First-principles data

We ran r2SCAN+U on monoclinic Fe3O10P2 (P21/c, No. 14) and found that its formation energy per atom is -2.0 eV atom⁻¹.
When rhombohedral FeO11P3Si (R-3c, No. 167) is calculated with r2SCAN+U, the formation energy per atom is -2.5 eV atom⁻¹.
When BaZrO3 (R-3c) is calculated with r2SCAN, the formation energy per atom is -3.6 eV atom⁻¹. When BaZrO3 (Pm-3m) is measured, the formation enthalpy is -1780 kJ/mol (298 K, Barin's thermochemical tables).
We ran r2SCAN on orthorhombic CdN2Si (Pna21, No. 33) and found that its formation energy per atom is -0.7 eV atom⁻¹.
When orthorhombic Ca2HfO4 (Pbca, No. 61) is calculated with r2SCAN, the formation energy per atom is -3.5 eV atom⁻¹.
When orthorhombic N2SiZr4 (Cmcm, No. 63) is calculated with r2SCAN, the formation energy per atom is -1.4 eV atom⁻¹.
When orthorhombic Ba4O8SbY (Cmmm, No. 65) is calculated with r2SCAN, the formation energy per atom is -2.9 eV atom⁻¹.
We ran r2SCAN on CaZrO3 (R-3) and found that its formation energy per atom is -3.6 eV atom⁻¹. When CaZrO3 (Pnma) is measured, the formation enthalpy is -1767 kJ/mol (298 K, Kubaschewski's thermochemical tables).
When Th2B2C3 (Pnnm) is calculated with r2SCAN, the formation energy per atom is -0.5 eV atom⁻¹.
When Cu3NbO4 (I-42m) is calculated with r2SCAN, the formation energy per atom is -1.3 eV atom⁻¹.
When CdZn3O4 (Pmn21) is calculated with r2SCAN, the formation energy per atom is -1.5 eV atom⁻¹.
When Cd3ZnO4 (Pmn21) is calculated with r2SCAN, the formation energy per atom is -1.3 eV atom⁻¹.